HSE06 gives In₂GaAs₃ (100) [Imm2] (8.4 Å film) a theoretical E_gap of 1.7 eV.

r2SCAN predicts that C49-TiSi₂ (100) (8.9 Å film) has a workfunction of 4.6 eV. Experiment gives TiSi2 (Fddd) a work function of 4.53 eV (photoemission in ultrahigh vacuum).

PW91 predicts that antifluorite Li₂O (110) (4.9 Å film) has an ionization potential of 4.7 eV.

LDA predicts that Hf₂CN [P4/mmm] has a K0 of 289 GPa.

PBEsol gives ordered In₀.₈Al₀.₂P₀.₈As₀.₂ (112̄0) [R3m] (6.2 Å film) an electron affinity (EA) of 4.7 eV.

PBEsol gives MoAg [P2₁/m] a formation enthalpy of 0.4 eV atom⁻¹.

PBE0 predicts that boron on the carbon site (site 1 of 6) in SnSi₅C₆ [P3m1] (1 in 18) (remark: doubtful) has a net spin magnetisation per cell of 0.109 Bohr magnetons and a maximum site-projected spin moment of 0.015 Bohr magnetons.

PET-OMat-S (machine-learned potential) gives Co₃NiAg₄Cu₈ [P3m1] a C44 of 37.78 GPa, a highest Gamma-point phonon wavenumber of the calculated cell of 272.2 1/cm, a mixing energy relative to CoAgCu₂ and NiAgCu₂ in the P3m1 structure of 5.209 meV atom⁻¹, a Hill-averaged Poisson ratio of 0.344, a speed of sound (longitudinal, polycrystalline) of 4.577 km s⁻¹ and a shear sound speed (polycrystalline) of 2.234 km s⁻¹.

LDA gives L12 MnNi₃ (111) [Pm3̄m] (8.1 Å film) a theoretical E_gap of 0.0 eV. When bulk MnNi3 (ordered fcc, Pm-3m) is measured, the band gap is 0 eV (metallic, no gap).

PBE predicts that CoCu₂ (100) [C2/m] (12.2 Å film) has a net magnetic moment μ of 0.5 μ_B/atom.

PBE gives W₂MoSi₆ [C222] (remark: without LO-TO splitting) an ω_max(Γ) of 412 1/cm.

optB88-vdW predicts that an atomically thin sheet of VPBr [P3m1] (2 layers) (remark: doubtful) has a workfunction of 5.1 eV.

r2SCAN predicts that HfWN₂ [P6̄m2] has a density of electronic states g(E) within roughly 0.4 eV on either side of the Fermi level of 0.142 states/eV per atom.

PET-MAD-S 1.6 (machine-learned potential) gives the (11-20) surface of AuCuSn2 [P-3m1] (6.3 Å film) a specific surface energy of 0.8 J m-2.

PBEsol gives calcium on the barium site in BaAuAs [P6₃/mmc] (1 in 8) a theoretical E_LUMO − E_HOMO of 0.000 eV.

PBEsol predicts that MgZn₂O₃ (110) [Cmc2₁] (9.7 Å film) has an electron affinity (EA) of 4.0 eV.

PBE predicts that SrAg₅ [P6/mmm] has a lattice parameter a of 5.753 Å and a unit-cell edge length c of 4.673 Å. In experiments on it, a = 5.675, c = 4.619 Å (diffraction).

PBEsol gives K₂AgBiSb₂ [P4̄m2] a lattice parameter a of 4.905 Å and a unit-cell edge length c of 8.235 Å.

PBEsol gives Li₂FeCoO₄ [C2/m] a formation enthalpy of -1.6 eV atom⁻¹.

PBE gives ordered Ga₀.₂₅Al₀.₇₅N (010) [Cm] (7.8 Å film) a theoretical E_gap of 2.5 eV. When Ga0.25Al0.75N (alloy, P63mc) is measured, the band gap is 5.2 eV (film, doped, 295 K, photoluminescence).

PET-OMat-S (machine-learned potential) predicts that Fe₃Co₅ [Amm2] has a formation enthalpy of 0.0 eV atom⁻¹.

r2SCAN gives the (110) surface of galena (PbS) [Fm-3m] (4.3 Å film) an ionization potential of 5.0 eV. Measurements on PbS (Fm-3m) find an ionisation energy of 5 eV (photoemission threshold).

r²SCAN+D4 gives α-CaH₂ (100) (5.9 Å film) an ionization potential of 5.8 eV.

PBEsol gives ZrCuSiP (100) [P4/nmm] (7.1 Å film) an average nearest-neighbor distance of 2.417 Å, a slab thickness between the outermost nuclei of 5.617 Å and a smallest interatomic separation of 2.260 Å.

r2SCAN gives CoCuAl (110) [F4̄3m] (5.9 Å film) (remark: doubtful) a workfunction of 4.3 eV.

PET-OMat-S (machine-learned potential) predicts that ordered In₀.₄Ga₀.₂Al₀.₄P [Cm] has an elastic-constant Debye temperature TD of 385.9 K.

r²SCAN+D3(BJ)-ATM gives scandium on the titanium site (site 2 of 2) in orthorhombic La₂Ti₂O₇ [Cmc2₁] (1 in 8) a theoretical maximum gap around the Fermi energy of 3.300 eV and a theoretical E_LUMO − E_HOMO of 0.000 eV. When undoped La2Ti2O7 (monoclinic perovskite, P21) is measured, the band gap is 3.8 eV.

r²SCAN+D4 gives rhombohedral Al₄C₃ (112̄0) (8.3 Å film) (remark: doubtful: it includes the strain energy of another functional's geometry) a specific surface energy of 2.2 J m-2.

PBE gives YB₆ (111) [Pm3̄m] (4.7 Å film) an ionization potential of 4.5 eV.

TPSS predicts that ordered PbTe₀.₅S₀.₅ (110) [P4/mmm] (12.6 Å film) has a theoretical lowest direct band-gap energy E_dir of 0.744 eV.

PBE gives MnSb (112̄0) [P6₃/mmc] (8.0 Å film) a net magnetic moment μ of 1.7 μ_B/atom.

LDA gives a neutral missing silicon atom (3-fold site) in Si₂CGe [P6₃mc] (32-atom cell) a density of electronic states g(E) within roughly 0.4 eV on either side of the Fermi level of 0.167 states/eV per atom.